Crystal	Space group	System	Functional	Remark	Result	experimental value
AlBN2	-	sheet	rSCAN	-	VBM depth below vacuum 5.50 eV	-
magnesium metagermanate ilmenite	-	neutral H_i, supercell size: 40 atoms	DFT-PBEsol	-	computed widest DOS gap near the Fermi level EF 3.565 eV; computed electronic gap between occupied and empty levels 0.000 eV	undoped MgGeO3 (Pbca): optical gap 5.68 eV (polycrystal, 295 K, diffuse reflectance)
3C-silicon carbide	-	neutral Li_i, 32-atom simulation cell, Si-rich chemical potentials	DFT-r2SCAN	doubtful	formation energy 2.33 eV	-
double perovskite TaLa2LiO6(0 1 0) slab	-	thickness t = 11.5 Å	vdW-DF-cx	-	VBM depth below vacuum 5.54 eV	-
Ge2SiN4	Cc, no. 9	In_Ge (site 1 of 2), 1-in-8 replacement	DFT-PBE	-	length of lattice vector a 6.920 Å; length of lattice vector b 9.583 Å; c 5.878 Å; ⟨dNN⟩ (dopant site, 4-fold coordination) 2.094 Å; change in average atomic volume 3.237 %	-
SnSiC2	Imm2	-	DFT-r2SCAN	-	D(E) averaged from about 0.4 eV below to about 0.4 eV above EF 0.240 states/eV per atom	-
Al2GaP3	P1, no. 1	Ge_Al (site 2 of 4), 1-in-8 replacement	DFT-r2SCAN	doubtful: it includes the strain energy of another functional's geometry	ΔE_sub 2.18 eV	-
hexagonal gallium phosphide(11-20) slab	-	thickness t = 3.8 Å	DFT-PBE	doubtful: it includes the strain energy of another functional's geometry	surface formation energy 0.59 J m-2	GaP (zinc-blende, F-43m): surface energy 1.9 J/m² ((110) face)
4H-silver(0001) slab	-	thickness t = 11.8 Å	DFT-PBEsol	-	D(E) averaged from about 0.2 eV below to about 0.2 eV above EF 0.287 states/eV per atom	-
WNbGe2Si2	Amm2, no. 38	-	DFT-PBE	-	computed band gap 0.00 eV	-
YNbSe4	P2/m	W substituting for Nb, 1 in 4	rev-vdW-DF2	-	length of lattice vector a 5.993 Å; length of lattice vector b 3.702 Å; c 6.700 Å; ⟨dNN⟩ (dopant site, 6-fold coordination) 2.574 Å; change in average atomic volume -0.927 %	-
Ni5PtMn2	P4/mmm, no. 123	neutral V_Ni (next to 4 Mn, 6 Ni and 2 Pt), supercell size: 32 atoms	DFT-PBEsol	-	total magnetic moment per cell 36.06 μ_B; maximum site-projected spin moment 3.170 μ_B	-
Mg2PBr(11-20) slab	R3m, no. 160	thickness t = 4.2 Å	PBE0@PBE	-	VBM depth below vacuum 6.21 eV	-
RhSi (rhodium silicide)	P2_1/c, no. 14	(0 1 0) face, thickness t = 6.9 Å	DFT (LDA)	doubtful: it includes the strain energy of another functional's geometry	surface formation energy 2.08 J m-2	-
Mn2Nb2O7	C2/m	-	DFT-PBEsol	not the ground state	aggregate compressional wave velocity VP 5.321 km/s; polycrystalline transverse sound velocity 1.890 km/s; elastic-constant Debye temperature TD 266.5 K	-
ordered In0.6Al0.4As(1 0 0) slab	Imm2, no. 44	thickness t = 4.2 Å	DFT (LDA)	doubtful: it includes the strain energy of another functional's geometry	surface formation energy 0.62 J m-2	-
SnSi2Ge3	P3m1, no. 156	neutral Ge_Si (site 2 of 2), supercell size: 24 atoms	DFT-PBE	-	average outward relaxation of the first-neighbor shell around the defect 0.041 Å; displacement d_max of the most displaced host atom 0.047 Å	-
Ti2ZrN3	P-3m1, no. 164	Sn_Ti, 1-in-8 replacement	DFT-PBE	-	ΔE_sub 6.53 eV	-
CdCl2-type CdBr2	R-3m	-	PBE+D3(BJ)	-	length of lattice vector a 3.998 Å; c 18.92 Å; mass per unit volume 5.178 g cm⁻³; mean nearest-neighbor separation 2.795 Å; average distance d_avg from Br to the 3 nearest atoms 2.795 Å	a = 3.95 Å, density 5.19 g/cm³ (298 K)
InSc2N3(0 1 0) slab	Immm, no. 71	thickness t = 9.1 Å	DFT-PBE	doubtful: it includes the strain energy of another functional's geometry	surface formation energy 0.97 J m-2	-
LaIrP	I41md	(110) surface, 5.8 Å film	DFT-r2SCAN	doubtful: it includes the strain energy of another functional's geometry	surface formation energy 1.14 J m-2	-
WTaN2(11-20) slab	P-6m2, no. 187	thickness t = 4.4 Å	DFT (LDA)	doubtful: it includes the strain energy of another functional's geometry	surface formation energy 3.10 J m-2	-
RuNiAl2	P4/mmm	-	DFT-r2SCAN	-	mean atomic volume 12.6 Å3/atom	-
ordered WS1.5Se0.5	Cm, no. 8	atomically thin sheet, number of layers: 3	DFT-HSE06	doubtful	VBM depth below vacuum 4.81 eV	-
LiFeP	P4/nmm	(100) surface, 7.3 Å film	DFT-PBE	doubtful	D(E) averaged from about 0.2 eV below to about 0.2 eV above EF 0.804 states/eV per atom	-
ordered Hf0.5Ti0.5O2(1 0 0) slab	P-42_1m, no. 113	thickness t = 4.7 Å	DFT-PBE	doubtful: it includes the strain energy of another functional's geometry	surface formation energy 0.83 J m-2	-
Al6P2As3Sb	Cm, no. 8	-	PET-OMat-S+D3(BJ) (machine-learned potential)	-	mean atomic volume 22.8 Å3/atom	-
Ta2NbP3	-	(10-10) film, about 10 Å thick ({11-20} on the underlying hexagonal axes), with W for the outermost Ta	optB86b-vdW	-	vacuum work function 4.77 eV	-
CuLaSb2	P4/nmm, no. 129	-	DFT-PBEsol	-	length of lattice vector a 4.342 Å; c 10.19 Å	a = 4.367, c = 10.373 Å (295 K, powder XRD with Si standard)
Ru3Mo	Fm-3m, no. 225	-	MACE-MPA-0 (machine-learned potential)	-	mean atomic volume 14.8 Å3/atom	-
NiCoGe2Si2	R3m, no. 160	Al_Co, 1-in-4 replacement	DFT-PBE	-	D(E) averaged from about 0.4 eV below to about 0.4 eV above EF 0.346 states/eV per atom	-
Ga2Sc6CN7	Cm, no. 8	short dopant–dopant distance	DFT-PBEsol	doubtful: the cells may differ in a second way, such as a distortion that only some of them made, so their differences needn't come from the stated change	computed electronic gap between occupied and empty levels 0.096 eV	-